At the r²SCAN level, Ag<sub>4</sub>TeS<sub>5</sub> in I4/m (at 7.5 gigapascals) shows an electronic density of states near the Fermi level (within about 0.2 eV) of 0.434 states/eV per atom. According to r²SCAN, HoCoC in P42/mmc (at 5 GPa) has an electronic density of states near the Fermi level (within about 0.2 eV) of 1.746 states/eV per atom, a DOS spin polarization near E<sub>F</sub> of -81.65 % and a max. atomic spin moment m<sub>s</sub> of 3.684 μ_B. According to GFN1-xTB (tight binding), the niobium selenide Nb<sub>2</sub>Se in P4/nmm (ε<sub>biax</sub> = +2% in the (001) plane, all other strains zero) (remark: doubtful: it relaxed to a cell whose proportions differ from the given one's by over 8%) has an electronic density of states near the Fermi level (within about 0.2 eV) of 1.437 states/eV per atom, a total energy per atom referenced to zero strain of 8.014 meV per atom and an average in-plane stress (σ<sub>xx</sub> + σ<sub>yy</sub>)/2 (tensile > 0) of 3.211 GPa. At the WC level, B2 NiO (remark: not the ground state) shows an electronic density of states near the Fermi level (within about 0.2 eV) of 1.352 states/eV per atom, a Fermi velocity averaged over the Fermi surface of 1.958 10⁵ m/s, a DOS spin polarization near E<sub>F</sub> of -41.75 % and a max. atomic spin moment m<sub>s</sub> of 1.354 μ_B. In experiments on NiO (Fm-3m), the ordered moment is 1.8 μB (for Ni, antiferromagnetic). At the SCAN+rVV10 level, the Hf-Ti-Cu compound HfTiCu<sub>3</sub> in P4mm shows an electronic density of states near the Fermi level (within about 0.2 eV) of 0.350 states/eV per atom, a DOS spin polarization near E<sub>F</sub> of -5.06 % and a max. atomic spin moment m<sub>s</sub> of 0.298 μ_B. At the PBEsol level, the Co-Au-Pd compound CoAu<sub>2</sub>Pd in P4/mmm shows an electronic density of states near the Fermi level (within about 0.2 eV) of 1.112 states/eV per atom, a Fermi velocity averaged over the Fermi surface of 2.757 10⁵ m/s, a DOS spin polarization near E<sub>F</sub> of -67.84 %, a Voigt–Reuss–Hill shear modulus of 51.87 GPa, an E<sub>Hill</sub> of 142.7 GPa and a c<sub>11</sub> of 241.3 GPa. According to LAK, the La-Ir-Ni-Pb compound La<sub>3</sub>IrNi<sub>2</sub>Pb<sub>3</sub> in P-62m ((0001)-plane biaxial strain: -0.75%) has an electronic density of states near the Fermi level (within about 0.2 eV) of 0.443 states/eV per atom. According to LDA, Ru3Ni in I4/mmm (at 2 GPa) has an electronic density of states near the Fermi level (within about 0.2 eV) of 1.334 states/eV per atom and a Fermi velocity averaged over the Fermi surface of 3.411 10⁵ m/s. According to PBEsol, the Li-Ga compound Li<sub>8</sub>Ga in I4/mmm (remark: doubtful) has an electronic density of states near the Fermi level (within about 0.2 eV) of 0.399 states/eV per atom. At the HSE06 level, the Sr-Pt-Zn compound SrPtZn<sub>4</sub> in P-6m2 shows an electronic density of states near the Fermi level (within about 0.2 eV) of 0.405 states/eV per atom. At the WC level, L10 FeNi in P4/mmm (+1.2% uniaxial strain along [001]) shows an electronic density of states near the Fermi level (within about 0.2 eV) of 0.638 states/eV per atom, a Fermi velocity averaged over the Fermi surface of 4.484 10⁵ m/s, a DOS spin polarization near E<sub>F</sub> of -25.44 % and a max. atomic spin moment m<sub>s</sub> of 2.538 μ_B. In experiments on unstrained FeNi (alloy, Fm-3m), the ordered moment is 2.6 μB (for Fe, neutron diffuse scattering). At the PBEsol level, InGa<sub>2</sub>B<sub>2</sub>Sb<sub>5</sub> in R3m shows an electronic density of states near the Fermi level (within about 0.2 eV) of 0.119 states/eV per atom. At the LAK level, Sn3SSe2Te3 in P3m1 (on the lattice of Pt3SSe2Te3) (remark: doubtful) shows an electronic density of states near the Fermi level (within about 0.2 eV) of 0.267 states/eV per atom. At the r²SCAN level, the Pd-Ni-Au compound Pd<sub>3</sub>NiAu<sub>2</sub> in P4/mmm shows an electronic density of states near the Fermi level (within about 0.2 eV) of 0.644 states/eV per atom, a DOS spin polarization near E<sub>F</sub> of -50.99 % and a max. atomic spin moment m<sub>s</sub> of 1.078 μ_B. According to r²SCAN, the V-Ni-Al compound VNi<sub>2</sub>Al in P4/mmm ((001)-plane biaxial strain: -2%) has an electronic density of states near the Fermi level (within about 0.2 eV) of 0.889 states/eV per atom, a Fermi velocity averaged over the Fermi surface of 3.198 10⁵ m/s, a total energy per atom referenced to zero strain of 4.620 meV per atom and an average in-plane stress (σ<sub>xx</sub> + σ<sub>yy</sub>)/2 (tensile > 0) of -3.756 GPa. According to PBEsol, the zirconium nickel gallium nitride Zr<sub>4</sub>NiGaN<sub>2</sub> in P-6m2 ((0001)-plane biaxial strain: +0.75%) has an electronic density of states near the Fermi level (within about 0.2 eV) of 0.690 states/eV per atom, a total energy per atom referenced to zero strain of 1.493 meV per atom and an average in-plane stress (σ<sub>xx</sub> + σ<sub>yy</sub>)/2 (tensile > 0) of 1.888 GPa. According to PBEsol, Sr<sub>2</sub>Os<sub>4</sub>GeP<sub>3</sub> in Amm2 (at 9 gigapascals) has an electronic density of states near the Fermi level (within about 0.2 eV) of 0.380 states/eV per atom. According to LDA, the Co-Ni-Al compound CoNi<sub>4</sub>Al<sub>5</sub> in P3m1 (at 2 gigapascals) has an electronic density of states near the Fermi level (within about 0.2 eV) of 0.710 states/eV per atom, a DOS spin polarization near E<sub>F</sub> of -20.99 % and a max. atomic spin moment m<sub>s</sub> of 0.884 μ_B. At the BLYP level, YCoIn5 in P4/mmm (+2.4% uniaxial strain along [001]) shows an electronic density of states near the Fermi level (within about 0.2 eV) of 0.467 states/eV per atom, a total energy per atom referenced to zero strain of 2.762 meV per atom and a σ<sub>uniaxial</sub> (tensile > 0) of 1.386 GPa. At the r2SCAN+rVV10 level, the niobium carbide Nb<sub>2</sub>C in P-3m1 (+1.2% shear, axes [1-100] and [11-20]) shows an electronic density of states near the Fermi level (within about 0.2 eV) of 0.334 states/eV per atom and a Fermi velocity averaged over the Fermi surface of 3.282 10⁵ m/s. At the r²SCAN level, the strontium zirconium platinum antimonide Sr<sub>2</sub>ZrPt<sub>3</sub>Sb<sub>4</sub> in P-4m2 ((001)-plane biaxial strain: -2.4%) shows an electronic density of states near the Fermi level (within about 0.2 eV) of 0.441 states/eV per atom and an average in-plane stress (σ<sub>xx</sub> + σ<sub>yy</sub>)/2 (tensile > 0) of -2.518 GPa. At the r2SCAN+D3(BJ) level, ZrTaSe<sub>2</sub>Te<sub>2</sub> in P-3m1 (at 2 gigapascals) shows an electronic density of states near the Fermi level (within about 0.2 eV) of 0.455 states/eV per atom. At the PBEsol level, SrY4Se5 in R-3m (+2.25% shear strain between [0001] and [1-100]) shows an electronic density of states near the Fermi level (within about 0.2 eV) of 0.388 states/eV per atom, a total energy per atom referenced to zero strain of 2.473 meV per atom and a τ of 1.460 GPa. According to PBEsol, TiMnSe8 in P422 has an electronic density of states near the Fermi level (within about 0.2 eV) of 0.242 states/eV per atom. At the MS0 level, the barium iridium platinum selenide Ba<sub>2</sub>IrPtSe<sub>6</sub> in Fm-3m (remark: doubtful) shows an electronic density of states near the Fermi level (within about 0.2 eV) of 1.120 states/eV per atom. At the PBEsol level, AlB2-type ZrB<sub>2</sub> (uniaxial [1-100] strain of -2%) shows an electronic density of states near the Fermi level (within about 0.2 eV) of 0.102 states/eV per atom, a total energy per atom referenced to zero strain of 7.145 meV per atom and a σ<sub>uniaxial</sub> (tensile > 0) of -11.58 GPa. At the r2SCAN+D3(BJ) level, the calcium copper oxide CaCuO<sub>2</sub> in Cmmm (uniaxial [001] strain of +0.5%) shows an electronic density of states near the Fermi level (within about 0.2 eV) of 0.273 states/eV per atom. At the LAK level, the tantalum tungsten molybdenum carbide TaWMo<sub>2</sub>C<sub>4</sub> in P3m1 (at 1.5 gigapascals) shows an electronic density of states near the Fermi level (within about 0.2 eV) of 0.316 states/eV per atom. At the r²SCAN level, the platinum palladium germanide PtPd<sub>3</sub>Ge<sub>2</sub> in P-6m2 (keeping the PtNi<sub>3</sub>Ge<sub>2</sub> lattice) shows an electronic density of states near the Fermi level (within about 0.2 eV) of 0.356 states/eV per atom. At the LDA level, Pd2Co3In2 in C2/m shows an electronic density of states near the Fermi level (within about 0.2 eV) of 1.131 states/eV per atom, a DOS spin polarization near E<sub>F</sub> of -60.93 % and a max. atomic spin moment m<sub>s</sub> of 1.400 μ_B. At the WC level, the Li-Ca-Ag-Bi compound Li<sub>2</sub>CaAg<sub>2</sub>Bi<sub>2</sub> in R-3m shows an electronic density of states near the Fermi level (within about 0.2 eV) of 0.156 states/eV per atom. According to r2SCAN+rVV10, the tungsten ruthenium cobalt silicide WRu<sub>3</sub>CoSi<sub>5</sub> in P4mm ((001)-plane biaxial strain: +2.4%) has an electronic density of states near the Fermi level (within about 0.2 eV) of 0.453 states/eV per atom, a total energy per atom referenced to zero strain of 19.26 meV per atom and an average in-plane stress (σ<sub>xx</sub> + σ<sub>yy</sub>)/2 (tensile > 0) of 10.58 GPa.